orthorhombic chromous iodide was studied in HSE06+D3, where its net magnetic moment μ equals 1.33 μB per atom.

Within SCAN0, ordered Cd0.6Zn0.4S0.2Se0.8 in R3m, #160 is found to have a calculated energy gap of 2.50 eV.

β-lithium orthophosphate (-3% uniaxial strain along [100], other dimensions held) was studied in GW (G0W0@PBEsol), where its calculated energy gap equals 9.10 eV. Experimentally, unstrained Li3PO4 (γ, Pnma) has a band gap of 8.0 eV (single crystal).

VPd3 in P63/mmc, #194 was studied in r²SCAN, where its near-Fermi-level density of states (DOS, window half-width ≈ 0.2 eV) equals 0.686 states/eV per atom, its electron spin polarization in an energy window around EF equals 61.14 %, its Voigt–Reuss–Hill shear modulus equals 61.79 GPa, its Young's modulus (Voigt–Reuss–Hill average) equals 166.0 GPa, its single-crystal elastic constant C11 equals 266.6 GPa and its single-crystal elastic constant C12 equals 127.0 GPa. Measurements on VPd3 (I4/mmm) find a shear modulus of 75.5 GPa (ultrasonic sound velocities at 10 MHz).

Rb2HgSnSe4 in I-42m, #121 was studied in GGA-PBEsol, where its single-crystal elastic constant C13 equals 8.52 GPa, its single-crystal elastic constant C33 equals 59.96 GPa, its single-crystal elastic constant C44 equals 7.72 GPa, its polycrystalline Poisson's ratio ν (Hill average) equals 0.278, its isotropic aggregate VP equals 2.502 km s⁻¹ and its transverse acoustic velocity vT in polycrystalline form equals 1.388 km s⁻¹.

Within HSE12s, MoPt3 in Pm-3m is found to have a K0 of 269 GPa.

LiTaRhTl in F-43m, #216 was studied in sX-LDA, where its calculated energy gap equals 1.13 eV.

Within GGA-PBEsol, MnNi5Ag6 in Immm is found to have an isotropic aggregate VP of 4.703 km s⁻¹, a transverse acoustic velocity vT in polycrystalline form of 2.269 km s⁻¹ and an elastic Debye temperature θD of 317.0 K.

Within PBEsol+SOC, Ti2FeIr2PdTl2 in P-4m2, #115 (on the lattice of Ti2FeIr2PdAl2) is found to have a net magnetic moment μ of 0.08 μB per atom.

Within PBEsol+SOC, Y2FeC in Immm, #71 (-1% biaxial strain in the (001) plane) is found to have a calculated energy gap of 0.00 eV.

Within r²SCAN, LuNbS4 in C2/c is found to have a formation energy from the elements of -1.49 eV atom⁻¹.

Y2MnZrS6 in R3, #146 (spins parallel) was studied in DD-RSH-CAM, where its net magnetic moment μ equals 0.50 μB per atom.

Al4B2N2As3P in P1, #1 (at 15 GPa) was studied in r²SCAN, where its median optical transition energy equals 5.457 eV.

ordered Cd0.5Hg0.5BeTe2 in I-42m, #121 was studied in TPSS, where its electron effective mass equals 0.27 m0.

Within optB86b-vdW, Hf3In in P63/mmc, #194 is found to have a near-Fermi-level density of states (DOS, window half-width ≈ 0.2 eV) of 0.845 states/eV per atom.

ZrPd5In in P4/mmm, #123 was studied in HSE (remark: without LO-TO splitting), where its highest-frequency Γ mode without LO–TO splitting equals 211 cm^-1.

Within r²SCAN, ordered Ba0.5Sr0.5AuSH in P4mm, #99 (on the lattice of BaSrAu2S2F2) is found to have a mean nearest-neighbour (NN) spacing of 2.623 Å and a mean distance d_avg of the 8 nearest atoms from the H site of 2.760 Å.

Within GGA-PBEsol, Sc3HfCd4 in P4/mmm (on the lattice of Sc3HfZn4) (remark: doubtful: the average over energy may be far from the value at the Fermi level itself, and can even change the other way) is found to have a near-Fermi-level density of states (DOS, window half-width ≈ 0.2 eV) of 1.094 states/eV per atom.

Within HSE, Ge3SeTe2 in Pmmn, #59 (+2% biaxial strain in the (100) plane, other dimensions held) is found to have a mean nearest-neighbour (NN) spacing of 2.692 Å, a minimum distance from Ge to its nearest neighbors of 2.487 Å and a first-shell Ge bond distance (max.) of 3.346 Å.

Within HSE, KNaPH in P3m1, #156 (+1.5% uniaxial strain along [11-20]) is found to have a mean strain normal to the load axis of -0.327 %.

La3YLu2O9 in P3m1, #156 (-1% biaxial strain in the (10-10) plane) was studied in r²SCAN, where its unit cell dimension c equals 17.64 Å, its D_calc equals 7.571 g/cm3, its mean nearest-neighbour (NN) spacing equals 2.309 Å, its minimum distance from Lu to its nearest neighbors equals 2.162 Å, its first-shell Lu bond distance (max.) equals 2.239 Å and its relative change in the (10-10) interplanar spacing equals 1.512 %.

Cs2BaGe2Te4 in C2/m (on the lattice of Cs2BaSn2Te4) was studied in r²SCAN, where its electron effective mass equals 0.31 m0.

Sc5Bi4Te in I4/mmm, #139 (on the lattice of Sc5Bi4Se) was studied in r²SCAN, where its near-Fermi-level density of states (DOS, window half-width ≈ 0.2 eV) equals 0.287 states/eV per atom.

silver lanthanum double tungstate in I-4, #82 was studied in r²SCAN, where its mean atomic volume equals 14.0 Å³ per atom.

Within MS0, ThOI2 in R3m, #160 is found to have a harmonic mean of the directional hole effective masses of 0.533 m0.

Within r2SCAN+SOC, SrPt2AlGe in P4/nmm, #129 (on the lattice of SrPt2SnGe) is found to have a near-Fermi-level density of states (DOS, window half-width ≈ 0.2 eV) of 0.534 states/eV per atom.

ordered AlSe0.5S0.5 in P21/m, #11 (on the lattice of Ga2SeS) was studied in rev-vdW-DF2 (remark: doubtful), where its electron effective mass equals 0.42 m0.

ordered NaBr0.5I0.5 in P4/mmm, #123 was studied in PET-OMat-S (machine-learned potential), where its mean atomic volume equals 31.5 Å³ per atom.

Within r²SCAN, Pb2YSbO6 in Fm-3m (on the lattice of Ba2YSbO6) (remark: doubtful) is found to have a harmonic mean of the directional hole effective masses of 1.715 m0.

C10H2Cl2O2S2 in P21/c, #14 (at 4 GPa) was studied in rVV10, where its mean atomic volume equals 11.8 Å³ per atom. As measured, C10H2Cl2O2S2 (P21/c) at ambient pressure has a volume of 14.55 Å³/atom (100 K, diffraction).

BaLa2O4 in Cmcm, #63 was studied in r²SCAN, where its mean atomic volume equals 18.4 Å³ per atom.

Ge9C in I-4 was studied in M06-2X, where its calculated lowest direct bandgap equals 3.700 eV.